Computed values

r²SCAN gives Ca3AsCl3 [Pm-3m] a shear modulus of 28 GPa and a Young's modulus of 69 GPa.
r2SCAN+rVV10 predicts that IrIn5 [I4/mcm] has a density of 9.53 g/cm³, an energy above competing phases of 16 meV/atom, a cohesive energy of 3.65 eV/atom and a states at Fermi level of 0.41 per eV per atom.
r2SCAN+rVV10 predicts that Cs2NaSb [Cmcm] has a net magnetic moment of 0.00 μB/atom.
r²SCAN predicts that Li4CdO3(010) [Imm2] has an ionization energy of 4.09 eV.
r2SCAN linear response, Monte Carlo predicts that VCo2Pd [R-3m] (transition: Curie) has a Curie temperature by linear response of 921 K.
r²SCAN gives Mn2Pd3 [I4/mmm] a bulk modulus of 148 GPa.
r²SCAN predicts that Te [P3_121] has a shear modulus of 11 GPa and a Young's modulus of 27 GPa. When it is measured, the shear modulus is 16.67 GPa (A8, approximate) and the Young's modulus is 40 GPa (hexagonal).
r²SCAN gives orthorhombic perovskite GdGaO3 a largest atomic moment of 6.86 μB, a magnetisation of 0.00 T and a lead of parallel spins over the best other order of -2 meV per magnetic atom.
AFQMC on cohesion (against r2SCAN) gives CdAlSbSe [R3m] a correction by AFQMC to the cohesive energy of 0.08 eV per atom.
r²SCAN gives SrCu2O3 [Cmmm] a shear modulus of 52 GPa and a Young's modulus of 135 GPa.
r²SCAN gives Ba3CrN3 [P6_3/m] a density of 5.12 g/cm³, an energy above competing phases of -44 meV/atom and a cohesive energy of 4.36 eV/atom.
r²SCAN predicts that ZrRhSn [P-62c] has a shear modulus of 68 GPa and a Young's modulus of 179 GPa.
r²SCAN gives Ti10GeSb6 [P-31m] a volume of 18.3 Å³/atom.
r²SCAN gives alpha-MgH2 a net magnetic moment of 0.00 μB/atom.
AFQMC on cohesion (against r2SCAN+rVV10) predicts that TlBiTe2 [R-3m] has a correction by AFQMC to the cohesive energy of -0.04 eV per atom.
r²SCAN predicts that CaV2O6 [C2/m] has a formation energy of -2.81 eV/atom. Experimentally, it has a formation enthalpy of -2329.3 kJ/mol (single crystal, 298 K).
HSE gives TlY(BO3)2 [R-3] a Young's modulus in HSE06 of 147 GPa, a shear modulus of 55 GPa, a bulk modulus of 146 GPa, a shear modulus of the softest plane and direction of 40.6 GPa and a share of the volume's shrinking that falls along the least compressible direction of 19.6 %.
r²SCAN gives Y2OsGa3(10-10) [P6_3/mmc] a work function of 3.08 eV.
r2SCAN, harmonic gives Fe6CoGe [R-3m] a lowest optical phonon at Γ (negative if imaginary) by r2SCAN of 139 cm⁻¹, a highest phonon at Γ without the LO shift by r2SCAN of 298 cm⁻¹, a lowest phonon among the waves that double the cell (negative if imaginary) by r2SCAN of 70 cm⁻¹, a most imaginary phonon (negative, or 0 if there is none) by r2SCAN of 0 cm⁻¹, a top of the phonon spectrum by r2SCAN of 309 cm⁻¹ and a mean phonon frequency by r2SCAN of 217 cm⁻¹.
the RPA on formation and cohesion (on r2SCAN's orbitals) gives PbSiF6 [R-3] a formation energy by the RPA of -3.05 eV per atom and a cohesive energy by the RPA of 4.53 eV per atom.
r²SCAN gives the (102) surface of In4GeSb2Te [I-42m] a surface energy of 0.46 J/m2.
derived from PBEsol and from the RPA on formation and cohesion (on r2SCAN's orbitals) predicts that ordered Zr0.5Ti0.5Cr2 [P-3m1] has a disagreement between the RPA's formation energy and the functional's of 0.014 eV per atom.
r²SCAN gives Mn3CuAl4 [Pmmm] a largest atomic moment of 3.04 μB, a magnetisation of 0.00 T, a size of the spin polarisation at Fermi level of 0.00 % and a lead of parallel spins over the best other order of -6 meV per magnetic atom.
r²SCAN gives fcc Co(110) a surface energy of 2.75 J/m2. When Co (Fm-3m) is measured, the mean surface energy is 2.282 J/m² (high temperature, near melting point).
r²SCAN gives monoclinic Cr3Te4 a largest atomic moment of 3.57 μB, a magnetisation of 0.66 T, a size of the spin polarisation at Fermi level of 99 % and a lead of parallel spins over the best other order of 29.9 meV per magnetic atom. In experiments on it, the ordered moment is 2.68 μB (monoclinic, single crystal, for Cr, 3 K, field-dependent magnetization M(H)) and the saturation moment per atom is 0.986 μB (monoclinic).
r²SCAN predicts that MgZnO2 [P3m1] has a theoretical band gap of 2.31 eV. Experimentally, Mg0.5Zn0.5O (alloy) has a band gap of 4.5 eV (film).
r²SCAN gives ZrFe3Ge2 [P63/mmc] a largest atomic moment of 2.82 μB, a magnetisation of 0.00 T, a size of the spin polarisation at Fermi level of 0.00 % and a lead of parallel spins over the best other order of -51 meV per magnetic atom.
the RPA on the bulk modulus (on r2SCAN's orbitals) predicts that zinc-blende ZnSe [F-43m] has a bulk modulus by the RPA of 69.4 GPa. Experiment gives it a bulk modulus of 62 GPa (zincblende, ultrasonic).
r²SCAN predicts that karelianite (V2O3) (remark: the magnetic order is undecided) has a net magnetic moment of 0.00 μB/atom.
r²SCAN gives MnFeGe2(10-1) [P2_1] a surface energy of 0.83 J/m2.
r²SCAN gives A15 Mo3Si(211) a work function of 4.24 eV.
diffusion Monte Carlo on cohesion (with LDA's fixed nodes, against r2SCAN+rVV10) gives Ca5O4(OH)2 [P-3m1] a correction by diffusion Monte Carlo to the cohesive energy of -0.20 eV per atom.